DFT results

| formula | space group | case | functional | average volume per atom [A^3/atom] | experiment |
|---|---|---|---|---|---|
| Y3PbC | Pm-3m | - | GGA-PBE | 23.8 | - |
| TiIr2PtSi4 | Pm, No. 6 | ε_[010] = -3%, uniaxial | r²SCAN | 15.2 | - |
| wurtzite indium nitride | P63mc, No. 186 | (0001) biaxial strain, ε = +1.5% | SevenNet-l3i5 (machine-learned potential) | 16.4 | unstrained InN (P63mc): volume = 15.39 Å³/atom (diffraction) |
| PdPtNi2Si4 | Pm, No. 6 | ε_[010] = +3%, uniaxial | r²SCAN | 13.6 | - |
| ordered Hf1.5Zr0.5CN | I4/mmm, No. 139 | (001) biaxial strain, ε = -1.5% | r²SCAN | 11.8 | - |
| delta′-LiAl3 | - | - | r2SCAN+D3(BJ)-ATM | 15.8 | - |
| L12 AuCu3 | Pm-3m, No. 221 | (001) biaxial strain, ε = -0.8% | GGA-PBE | 13.5 | unstrained AuCu3 (Pm-3m): volume = 13.08 Å³/atom (diffraction) |
| GaIn2N3 | P3m1, No. 156 | - | PET-OMAD-S (machine-learned potential) | 14.1 | - |
| InGe2TaTe8 | Cm, No. 8 | ε_[010] = +0.75%, uniaxial | rev-vdW-DF2 | 30.9 | - |
| wurtzite BeO | P63mc | -0.5% biaxial strain in the (0001) plane | Tersoff (force field) | 7.4 | unstrained BeO (P63mc): volume = 6.90 Å³/atom (diffraction) |
| ZrSiC2 | P3m1, No. 156 | (0001) biaxial strain, ε = -1% | DFT-LDA | 12.6 | - |
| CdMnSe2 | Pm, No. 6 | (100) biaxial strain, ε = +1% | DFT-LDA | 25.3 | - |